Simulation summary

We ran DFT-r2SCAN on Al2CuLiS4 (space group I-4, No. 82) and found that its E_form is -1.22 eV atom⁻¹. When PbMg7Mo16O32 (space group I-42m) is calculated with r2SCAN+U, the E_form is -2.18 eV atom⁻¹. When La2Te2S (space group Pnma, No. 62) is calculated with r2SCAN+rVV10, the E_form is -2.10 eV atom⁻¹. We ran r2SCAN+rVV10 on Sc2TcAg (space group P4/mmm) and found that its E_form is -0.30 eV atom⁻¹. We ran DFT-r2SCAN on Ni2Co3Er (space group P6/mmm, No. 191) and found that its E_form is -0.18 eV atom⁻¹. We ran r2SCAN+rVV10 on SiAs4Se8 (space group P-4) and found that its E_form is -0.18 eV atom⁻¹. When Cr5Se8 (space group C2/m, No. 12) is calculated with optB88-vdW, the E_form is -0.53 eV atom⁻¹. When Co4LaCaAs4 (space group P4/mmm, No. 123) is calculated with DFT-r2SCAN, the E_form is -0.68 eV atom⁻¹. When Al6Ru (space group Cmcm, No. 63) is calculated with DFT-r2SCAN, the E_form is -0.35 eV atom⁻¹. When LaKSiSe4 (space group P2_1, No. 4) is calculated with r2SCAN+rVV10, the E_form is -1.50 eV atom⁻¹. When Fe4YP2 (space group P4_2/mnm, No. 136) is calculated with DFT-r2SCAN, the E_form is -0.65 eV atom⁻¹. When clinopyroxene MnCaSi2O6 is calculated with r2SCAN+U+rVV10, the E_form is -3.04 eV atom⁻¹. As measured, MnCaSi2O6 (C2/c) has a formation enthalpy of -2947.2 kJ/mol (clinopyroxene, 298 K). When MgCdSn2Sb4 (space group I-4) is calculated with r2SCAN+rVV10, the E_form is -0.12 eV atom⁻¹. We ran DFT-r2SCAN on BiMo16W15 (space group F-43m, No. 216) and found that its E_form is 0.09 eV atom⁻¹. When Pd7W (space group I4/mmm, No. 139) is calculated with DFT-r2SCAN, the E_form is -0.06 eV atom⁻¹. When ZnAg2SiTeSe3 (space group Cm, No. 8) is calculated with r2SCAN+rVV10, the E_form is -0.34 eV atom⁻¹. We ran DFT-HSE06 on CdKI3 (space group Pnma, No. 62) and found that its E_form is -1.07 eV atom⁻¹. When orthorhombic silicon diselenide is calculated with rev-vdW-DF2, the E_form is -0.37 eV atom⁻¹. In experiments on it, the formation enthalpy is -180 kJ/mol (298 K, thermochemical tables). We ran r2SCAN+rVV10 on In6HgTe4 (space group P-1, No. 2) and found that its E_form is -0.23 eV atom⁻¹. We ran DFT-r2SCAN on BaSiF6 (space group R-3m) and found that its E_form is -3.84 eV atom⁻¹. In experiments on it, the formation enthalpy is -2894 kJ/mol, or -3.749 eV/atom (298 K). We ran r2SCAN+rVV10 on DyBr2Cl (space group C2/m, No. 12) and found that its E_form is -2.31 eV atom⁻¹. When CoMn2Ge (space group Imm2, No. 44) is calculated with DFT-r2SCAN, the E_form is -0.14 eV atom⁻¹. When W7Sn8AgO32 (space group P1, No. 1) is calculated with DFT-r2SCAN, the E_form is -1.87 eV atom⁻¹. We ran DFT-r2SCAN on Rh3Ni5 (space group Cmmm, No. 65) and found that its E_form is 0.02 eV atom⁻¹. We ran r2SCAN+rVV10 on PdFeSb6 (space group C2/m, No. 12) and found that its E_form is -0.14 eV atom⁻¹. When SnMgCu2Te4 (space group I-42m, No. 121) is calculated with HSE06+D3, the E_form is -0.36 eV atom⁻¹. We ran DFT-HSE06 on BiLa3O6 (space group P2_1/m, No. 11) and found that its E_form is -2.95 eV atom⁻¹. We ran DFT-r2SCAN on Pt2SnSi2 (space group P63/mmc) and found that its E_form is -0.57 eV atom⁻¹. When Ir2Y3Si3 (space group Cmcm, No. 63) is calculated with DFT-r2SCAN, the E_form is -1.07 eV atom⁻¹. When barium monogermanide (space group Cmcm, No. 63) is calculated with DFT-r2SCAN, the E_form is -0.72 eV atom⁻¹. We ran HSE06+D3 on Zn2GeSe4 (space group I-42m, No. 121) and found that its E_form is -0.60 eV atom⁻¹. We ran DFT-r2SCAN on KAlO2 (space group Fd-3m) and found that its E_form is -2.73 eV atom⁻¹. When KAlO2 (Pbca) is measured, the formation enthalpy is -1141 kJ/mol (298 K).